| formula | space group | system | theory | remark | result | lab value |
|---|---|---|---|---|---|---|
| zinc-blende BP | F-43m | -1.2% (001) biaxial strain | PET-OMat-S (machine-learned potential) | - | atomic volume 11.5 Å³ per atom | unstrained BP (F-43m): volume = 11.68 Å³/atom (diffraction) |
| Ru2GeHf | P4/mmm | - | PBE | - | incompressibility 201 GPa | - |
| beta-Zr | Im-3m | - | PBEsol | - | ρ_calc 6.942 g/cc; average nearest-neighbour interatomic distance 3.049 Å; lattice parameter a 3.521 Å; shortest interatomic distance involving Zr 3.049 Å | density = 6.44 g/cm³ (β, bcc, high-temperature phase), a = 3.616 Å (β, bcc, high-temperature phase, stable above 1135 K) |
| BeTaSi | P6_3/mmc | - | WC | - | theoretical bandgap energy 0.00 eV | - |
| WC-type MoC | - | - | PBE+SOC | - | atomic volume 10.4 Å³ per atom | - |
| A15 V3Co | - | - | r2SCAN | - | min. optical phonon freq. at Γ (imag. as negative) 171.2 cm⁻¹ | - |
| MgBe7 | P-6m2 | - | PBE | - | E_form 0.26 eV/atom | - |
| SiC | P3m1 | - | HSE06 | - | theoretical bandgap energy 2.68 eV | SiC (phase not stated): band gap = 3.0 eV (indirect) |
| MgHgS2 | P-4m2 | - | PBEsol | - | min. optical phonon freq. at Γ (imag. as negative) 52.91 cm⁻¹ | - |
| Mn2B | I4/mcm | - | revPBE | doubtful: it includes the strain energy of another functional's geometry | E_form -0.37 eV/atom | formation enthalpy = -91.6 kJ/mol (tetragonal, 298 K) |
| anatase HfO2 | I41/amd | - | PET-OMat-S+D3(BJ) (machine-learned potential) | - | orientation-averaged phonon thermal conductivity at room temperature 16.34 W/mK; lattice thermal conductivity κ_⊥ (normal to c) at room temperature 19.80 W/mK; lattice contribution to the c-axis thermal conductivity at room temperature 9.416 W/mK; directionally averaged lattice thermal conductivity at room temperature without isotope scattering 16.40 W/mK | HfO2 (monoclinic, P21/c): thermal conductivity = 1.14 W/(m K); HfO2 (phase not stated): thermal conductivity = 1.14 W/(m K) (298 to 698 K), thermal conductivity = 1.73 W/(m K) (ceramic) |
| TaVN | P3m1 | in the unit cell of TaNbN | PBEsol | - | theoretical bandgap energy 0.00 eV | - |
| CdTe | - | (001) biaxial strain, ε_∥ = +3.6%, ε_⊥ = 0 | PBEsol | - | m_h* (harmonic average over directions) 0.093 m₀; strain energy per atom 22.36 meV per atom; avg. in-plane stress (+ = tension) 2.719 GPa | unstrained CdTe (zincblende, F-43m): hole mass = 0.66 m_e (77 K) |
| rock-salt LaS | Fm-3m | -2% (001) biaxial strain | PBEsol | - | ρ(300 K) 13.0 μΩ-cm | unstrained LaS (NaCl type, Fm-3m): resistivity = 30 μΩ cm |
| AlB2-type YB2 | - | - | r2SCAN | - | density of states N(E) averaged over approximately E_F ± 0.2 eV 0.283 states/eV per atom; average electron speed at the Fermi level 6.584 10⁵ m/s; unscreened plasma energy averaged over polarisation directions 5.183 eV; intraband plasma frequency ω_p (E ∥ ab) 5.378 eV; ħω_p,c 4.768 eV; orientationally averaged ρλ figure of merit 12.34 10⁻¹⁶ Ω m² | - |
| CuAu-ordered GaAlAs2 | P-4m2 | - | r2SCAN | - | theoretical smallest valence-to-conduction band gap at the same k-point 1.535 eV | - |
| PbTe | P-6m2 | - | PBEsol | - | ρ_calc 8.245 g/cc; average nearest-neighbour interatomic distance 3.249 Å; lattice parameter a 4.334 Å; c 4.146 Å; mean Pb-site bond distance (CN = 6) 3.249 Å | PbTe (altaite, Fm-3m): density = 8.2459 g/cm³ (298 K, X-ray) |
| PbAs2O6 | P-31m | - | PET-OMAD-S (machine-learned potential) | - | incompressibility 117 GPa | - |
| GaBAs2 | R3m | -2.25% (0001) biaxial strain | MACE-MPA-0+D3(BJ) (machine-learned potential) | - | strain energy per atom 7.724 meV per atom; avg. in-plane stress (+ = tension) -2.988 GPa | - |
| L12 ScAl3 | Pm-3m | in the unit cell of ScGa3 | PBEsol | doubtful | average electron speed at the Fermi level 7.325 10⁵ m/s | - |
| hexagonal ZnS | - | +1% (0001) biaxial strain | PBEsol+D3(BJ) | - | theoretical smallest valence-to-conduction band gap at the same k-point 2.260 eV | unstrained ZnS (2H, P63mc): band gap = 3.91 eV (2 K, gap at Gamma) |
| half-Heusler LiZnAs | F-43m | at a pressure of 8 GPa | PET-MAD-S 1.6+D3(BJ) (machine-learned potential) | - | orientation-averaged phonon thermal conductivity at room temperature 16.00 W/mK; directionally averaged lattice thermal conductivity at room temperature without isotope scattering 16.47 W/mK | - |
| Ta2W3 | R-3m | - | PBEsol | - | E_form -0.12 eV/atom | - |
| TiVCN | P3m1 | - | PBEsol | - | atomic volume 9.3 Å³ per atom | - |
| GaBP2 | P3m1 | - | PBEsol | - | polycrystalline shear modulus in the Voigt-Reuss-Hill approximation 81.56 GPa; VRH-averaged elastic modulus E 196.9 GPa; elastic constant C11 218.2 GPa; elastic constant C12 52.44 GPa; elastic constant C13 41.29 GPa | - |
| YAlN2 | P3m1 | -3% (0001) biaxial strain | PBEsol on HSE06 bands + SOC | - | spherically averaged electron mobility μ_n (300 K) 316.7 cm2/V·s; μ_n (∥ strain plane, avg., 300 K) 315.2 cm2/V·s; μ_e at room temperature (⊥ strained plane) 319.9 cm2/V·s; p-type carrier mobility at room temperature (orientational average) 33.20 cm2/V·s; mean mobility of holes parallel to the strained plane at room temperature 35.88 cm2/V·s; hole mobility μ_⊥ at room temperature (perpendicular to the strain plane) 27.86 cm2/V·s | - |
| InN | - | at a pressure of 10 GPa | PBEsol | - | relative volume change -6.149 % | - |
| Cs2AgSbCl6 double perovskite | Fm-3m | at a pressure of 2 GPa | PBE | - | theoretical smallest valence-to-conduction band gap at the same k-point 2.308 eV | - |
| wurtzite BN | - | - | PBEsol | - | theoretical smallest valence-to-conduction band gap at the same k-point 8.210 eV | BN (hexagonal (layered), P63/mmc): smallest direct gap = 6.42 eV (film, 300 K, photocurrent excitation spectroscopy) |
| rhombohedral Ni3Se2 | R32 | - | PBEsol | - | density of states N(E) averaged over approximately E_F ± 0.2 eV 0.407 states/eV per atom; polycrystalline shear modulus in the Voigt-Reuss-Hill approximation 53.43 GPa; VRH-averaged elastic modulus E 140.2 GPa; elastic constant C11 208.4 GPa; elastic constant C12 114.8 GPa; elastic constant C13 69.20 GPa | - |
| WMoGe | P3m1 | - | r2SCAN | - | average electron speed at the Fermi level 2.993 10⁵ m/s; unscreened plasma energy averaged over polarisation directions 3.901 eV; intraband plasma frequency ω_p (E ∥ ab) 4.213 eV; ħω_p,c 3.186 eV; orientationally averaged ρλ figure of merit 12.75 10⁻¹⁶ Ω m²; basal-plane ρλ 11.06 10⁻¹⁶ Ω m² | - |
| KLuS2 | R-3m | - | PBEsol | - | atomic volume 24.0 Å³ per atom | volume = 24.61 Å³/atom (301 K, diffraction) |